DFT results

When PdPt<sub>3</sub>Te<sub>4</sub> [Cm] is calculated with PBE+D3(BJ), the a-axis length is 13.21 Å, the b lattice parameter is 3.979 Å, the c is 6.870 Å, the volumetric mass density is 11.22 g cm⁻³, the mean nearest-neighbour distance is 2.604 Å and the conventional unit-cell parameter β is 99.98 degrees.
We ran PBE on an isolated sheet of ordered SbTa<sub>0.5</sub>Nb<sub>0.5</sub>S<sub>4</sub> and found that its E<sub>vac</sub> − E<sub>F</sub> is 5.58 eV.
When ordered HfSn<sub>0.5</sub>Ge<sub>0.5</sub>O<sub>4</sub> [Cmmm] (+0.5% (001) biaxial strain) is calculated with PBEsol, the d<sub>max</sub> from Sn to its first coordination shell is 2.098 Å and the (001) out-of-plane strain is -0.311 %.
When MgCoO<sub>2</sub> [Pmn2<sub>1</sub>] (+1% (010) biaxial strain) is calculated with rigid-ion Morse (force field), the average volume per atom is 12.1 Å^3/atom.
When Nb<sub>4</sub>C<sub>2</sub>PS [P-6m2] (-1.2% (0001) biaxial strain) is calculated with SCAN, the electronic density of states near the Fermi level (within about 0.2 eV) is 0.403 states/eV per atom.
We ran PBE on a sheet of ScInSb2Se6 (remark: doubtful) and found that its electron affinity χ is 4.75 eV.
When ZrSnGe<sub>4</sub>Si<sub>2</sub>O<sub>16</sub> [Cm] is calculated with LAK, the harmonic mean of the directional hole effective masses is 1.520 m0.
When Si2CO6 [C2] (+2.4% uniaxial strain along [010], other dimensions held) is calculated with PBE+D3, the harmonic mean of the directional hole effective masses is 2.679 m0.
When Sc [R-3m] is calculated with PBEsol, the volumetric mass density is 3.166 g cm⁻³, the mean nearest-neighbour distance is 3.170 Å, the a-axis length is 3.256 Å, the c is 23.12 Å and the shortest Sc nearest-neighbor distance is 3.157 Å. Measurements on Sc (P63/mmc) find a density of 3.01 g/cm³.
We ran HSE06 on LiGaSSe [P3m1] and found that its calculated electronic band gap is 0.00 eV.
We ran PET-OMat-S (machine-learned potential) on Sc2AlGaN4 [Pmmm] and found that its min. optical phonon freq. at Γ (imag. as negative) is 41.18 cm^-1.
When PbGeSiN<sub>4</sub> [I2<sub>1</sub>2<sub>1</sub>2<sub>1</sub>] is calculated with PET-OMAD-S (machine-learned potential) (remark: without LO-TO splitting), the highest phonon wavenumber at q = 0 (without LO–TO splitting) is 862 cm^-1.
When beta-Ga<sub>2</sub>O<sub>3</sub> (+3% (001) biaxial strain) is calculated with PBE+D3(BJ), the strain-induced change in total energy is 18.64 meV/atom and the mean in-plane normal stress in the tension-positive convention is 9.100 GPa.
We ran r²SCAN on PbOsAs2 [R3m] (at 4 GPa) and found that its electronic density of states near the Fermi level (within about 0.2 eV) is 0.649 states/eV per atom and its Fermi-surface average of v<sub>F</sub> is 4.541 10⁵ m/s.
We ran PET-OMat-S+D3(BJ) (machine-learned potential) on MgCr<sub>2</sub>O<sub>4</sub> [I4<sub>1</sub>/amd] (remark: doubtful) and found that its bulk modulus K is 172 GPa. Experiment gives MgCr2O4 (Fd-3m) a bulk modulus of 198.2 GPa (powder, synchrotron XRD in diamond-anvil cell to 10 GPa).
We ran LDA on ordered TiS<sub>1.75</sub>Te<sub>0.25</sub> [Pm] (+1% (001) biaxial strain) (remark: doubtful) and found that its electronic density of states near the Fermi level (within about 0.4 eV) is 0.510 states/eV per atom.
We ran SevenNet-0 (machine-learned potential) on MgAg<sub>4</sub>Sn [F-43m] and found that its average volume per atom is 20.5 Å^3/atom.
When ordered AlP<sub>0.75</sub>As<sub>0.25</sub> [Cm] is calculated with PBE+D3 (remark: doubtful: it includes the strain energy of another functional's geometry), the enthalpy of formation is -0.60 eV atom⁻¹.
We ran MACE-MPA-0+D3(BJ) (machine-learned potential) on GaBN<sub>2</sub> [Pmm2] and found that its enthalpy of formation is -0.53 eV atom⁻¹.
When ordered Si<sub>3.5</sub>Ge<sub>0.5</sub>C<sub>3</sub> [R3m] is calculated with rev-vdW-DF2, the average volume per atom is 12.0 Å^3/atom.
We ran PBEsol on SrZnO<sub>2</sub> [P4/mmm] and found that its calculated electronic band gap is 0.00 eV. When SrZnO2 (Pnma) is measured, the band gap is 3.95 eV (nanostructure, optical absorption edge).
When an isolated sheet of ordered W<sub>0.5</sub>Mo<sub>0.5</sub>S<sub>2</sub> (uniaxially strained in-plane by +1.5%, normal to a shortest lattice vector) is calculated with PBE, the electron affinity χ is 4.07 eV.
When B1 ZnS is calculated with PBEsol, the Voigt–Reuss–Hill shear modulus is 50.13 GPa, the E<sub>Hill</sub> is 128.7 GPa, the elastic constant C<sub>11</sub> is 159.5 GPa, the elastic constant C<sub>12</sub> is 69.14 GPa, the elastic constant C<sub>44</sub> is 53.72 GPa and the polycrystalline Poisson's ratio ν (Hill average) is 0.284. In the lab, ZnS (F-43m) shows a Young's modulus of 74.5 GPa (Cleartran grade). In the lab, ZnS (phase not stated) shows a Poisson's ratio of 0.29. In the lab, ZnS (sphalerite, F-43m) shows a shear modulus of 32.3 GPa (isotropic polycrystalline average).
We ran PBEsol on Ba<sub>3</sub>WO<sub>6</sub> [R-3] (-0.8% (0001) biaxial strain) and found that its calculated smallest direct gap is 3.099 eV.
When tetragonal BaTiO<sub>3</sub> [P4mm] (under uniaxial strain of -4.5% in the [001] direction) is calculated with GLLB-SC (remark: doubtful), the harmonic mean of the directional hole effective masses is 1.775 m0.
When CaMoO<sub>3</sub> [Cmcm] is calculated with PBEsol, the average volume per atom is 11.1 Å^3/atom. Measurements on CaMoO3 (Pnma) find a volume of 11.84 Å³/atom (diffraction).
When Ti<sub>2</sub>TaMo<sub>3</sub> [Cmmm] (+2% (001) biaxial strain) is calculated with vdW-DF-C09, the electronic density of states near the Fermi level (within about 0.2 eV) is 1.002 states/eV per atom.
When ordered GaP<sub>0.8</sub>As<sub>0.2</sub> [I-4m2] is calculated with GFN1-xTB (tight binding), the average volume per atom is 22.8 Å^3/atom.
When A-type Lu2O3 [P-3m1] is calculated with MACE-MPA-0 (machine-learned potential), the bulk modulus K is 165 GPa. Measurements on Lu2O3 (Mn2O3 type, Ia-3) find a bulk modulus of 139.74 GPa (polycrystal, 293 K, adiabatic, 96% dense, resonance).
When B2 AuLi is calculated with PBEsol (remark: without LO-TO splitting), the highest phonon wavenumber at q = 0 (without LO–TO splitting) is 363 cm^-1.
When NaLi2MnF6 [P21/c] is calculated with PBE+U, the maximum spin magnetic moment on a single atom is 3.830 Bohr magnetons.
We ran PBEsol on ZrSn<sub>3</sub>Se<sub>8</sub> [R-3m] and found that its volumetric mass density is 5.704 g cm⁻³, its mean nearest-neighbour distance is 2.702 Å, its a-axis length is 7.652 Å, its c is 18.59 Å and its mean Se-site bond distance (CN = 3) is 2.715 Å.